Calculations on LuAu2AgGa2 (P-3m1) with MACE-MPA-0 (machine-learned potential) yield a shear modulus (Hill average) of 24.13 GPa, a Young's modulus (Hill average) of 66.23 GPa, an elastic constant C11 of 145.2 GPa, an elastic constant C12 of 84.19 GPa, an elastic constant C13 of 58.34 GPa and an elastic constant C33 of 105.8 GPa.
Calculations on cubic Ba₂HfPtO₆ (#225) with DFT (PBEsol) yield a shear modulus (Hill average) of 98.94 GPa, a Young's modulus (Hill average) of 250.7 GPa, an elastic constant C11 of 362.2 GPa, an elastic constant C12 of 87.56 GPa and an elastic constant C44 of 79.25 GPa.
With hybrid DFT (HSE06), we obtain for monoclinic Ca₄CdCuO₆ (#12) a shear modulus (Hill average) of 47.83 GPa, a Young's modulus (Hill average) of 125.3 GPa, a highest zone-centre vibration of the computed cell of 716.6 cm⁻¹, a largest spin moment on one atom of 0.661 μB, a Poisson's ratio (Hill average) of 0.310 and a longitudinal speed of sound in a polycrystal of 6.233 km/s.
With DFT (PBEsol), we obtain for hexagonal CsCaCO₃F (#187) a shear modulus (Hill average) of 20.70 GPa, a Young's modulus (Hill average) of 54.99 GPa, an elastic constant C11 of 82.26 GPa, an elastic constant C12 of 35.93 GPa and an elastic constant C13 of 39.24 GPa.
Calculations on pyrite-type silica with DFT (r2SCAN) yield a shear modulus (Hill average) of 244.6 GPa, a Young's modulus (Hill average) of 595.4 GPa, an elastic constant C11 of 698.4 GPa, an elastic constant C12 of 176.6 GPa and an elastic constant C44 of 234.3 GPa. As measured, SiO2 (amorphous) has a shear modulus of 30 GPa (288 K, fibre). As measured, SiO2 (amorphous, fused silica) has a Young's modulus of 72 GPa (fibre).
Calculations on monoclinic SnGe₂Te₆ (#15) with DFT (PBEsol) yield a shear modulus (Hill average) of 9.10 GPa, a Young's modulus (Hill average) of 23.17 GPa, a Poisson's ratio (Hill average) of 0.274, a longitudinal speed of sound in a polycrystal of 2.272 km/s and a transverse speed of sound in a polycrystal of 1.268 km/s.
Calculations on rhombohedral Cs₂SrSe₂O₈ (#166) with DFT (PBEsol) yield a shear modulus (Hill average) of 12.75 GPa, a Young's modulus (Hill average) of 33.84 GPa, an elastic constant C11 of 51.66 GPa, an elastic constant C12 of 34.01 GPa, an elastic constant C13 of 19.28 GPa and an elastic constant C33 of 48.40 GPa.
With MACE-MPA-0 (machine-learned potential), we obtain for orthorhombic Au₅Al (#65) a shear modulus (Hill average) of 14.97 GPa, a Young's modulus (Hill average) of 43.23 GPa, a Poisson's ratio (Hill average) of 0.443, a longitudinal speed of sound in a polycrystal of 3.035 km/s, a transverse speed of sound in a polycrystal of 0.969 km/s and an elastic Debye temperature of 126.3 K.
With PET-OMat-S (machine-learned potential), we obtain for cubic TaMoNiAl (#216) a shear modulus (Hill average) of 69.63 GPa, a Young's modulus (Hill average) of 185.5 GPa, an elastic constant C11 of 253.2 GPa, an elastic constant C12 of 149.2 GPa, an elastic constant C44 of 84.65 GPa and a Poisson's ratio (Hill average) of 0.332.
With PET-MAD-S 1.6 (machine-learned potential), we obtain for tetragonal Si₅C₄Ge (#82) a shear modulus (Hill average) of 144.1 GPa, a Young's modulus (Hill average) of 340.4 GPa, an elastic constant C11 of 337.6 GPa, an elastic constant C12 of 83.97 GPa, an elastic constant C13 of 111.7 GPa and an elastic constant C33 of 313.8 GPa.
With SevenNet-0 (machine-learned potential), we obtain for NbAsP (C2/m) a shear modulus (Hill average) of 42.37 GPa, a Young's modulus (Hill average) of 113.7 GPa, a Poisson's ratio (Hill average) of 0.342, a longitudinal speed of sound in a polycrystal of 5.283 km/s, a transverse speed of sound in a polycrystal of 2.590 km/s and an elastic Debye temperature of 334.1 K.
With PET-MAD-S 1.6 (machine-learned potential), we obtain for orthorhombic K₂Na₄BiAs (#25) a shear modulus (Hill average) of 8.94 GPa, a Young's modulus (Hill average) of 22.13 GPa, a Poisson's ratio (Hill average) of 0.238, a longitudinal speed of sound in a polycrystal of 2.979 km/s, a transverse speed of sound in a polycrystal of 1.747 km/s and an elastic Debye temperature of 181.3 K.
Calculations on InGaBSb3 (Cc) with PET-MAD-S 1.6 (machine-learned potential) yield a shear modulus (Hill average) of 36.74 GPa, a Young's modulus (Hill average) of 90.96 GPa, a Poisson's ratio (Hill average) of 0.238, a Vickers hardness (empirical estimate) of 5.548 GPa, a longitudinal speed of sound in a polycrystal of 4.252 km/s and a transverse speed of sound in a polycrystal of 2.494 km/s.
With DFT (PBEsol), we obtain for tetragonal Zn₃WN₄ (#121) a shear modulus (Hill average) of 63.09 GPa, a Young's modulus (Hill average) of 167.7 GPa, an elastic constant C11 of 222.4 GPa, an elastic constant C12 of 133.1 GPa and an elastic constant C13 of 135.9 GPa.
With PET-MAD-S 1.6+D3(BJ) (machine-learned potential), we obtain for trigonal In₆N₅P (#157) a shear modulus (Hill average) of 48.32 GPa, a Young's modulus (Hill average) of 128.3 GPa, an elastic constant C11 of 195.3 GPa, an elastic constant C12 of 94.79 GPa, an elastic constant C13 of 83.54 GPa and an elastic constant C33 of 205.9 GPa.
Calculations on MgSiO3 (Ibam) with MACE-MPA-0 (machine-learned potential) yield a shear modulus (Hill average) of 35.84 GPa, a Young's modulus (Hill average) of 98.06 GPa, a Poisson's ratio (Hill average) of 0.368, a longitudinal speed of sound in a polycrystal of 8.613 km/s, a transverse speed of sound in a polycrystal of 3.937 km/s and an elastic Debye temperature of 542.8 K. When MgSiO3 (Pnma) is measured, the shear modulus is 177 GPa (Brillouin scattering). When MgSiO3 (bridgmanite, Pnma) is measured, the transverse speed of sound is 6.69 km/s. When MgSiO3 (enstatite, Pbca) is measured, the Poisson's ratio is 0.22 and the Debye temperature is 734 K (298 K, from elastic constants). When MgSiO3 (perovskite, Pnma) is measured, the longitudinal speed of sound is 10.88 km/s (298 K). When MgSiO3 (phase not stated) is measured, the Young's modulus is 90 GPa (ceramic).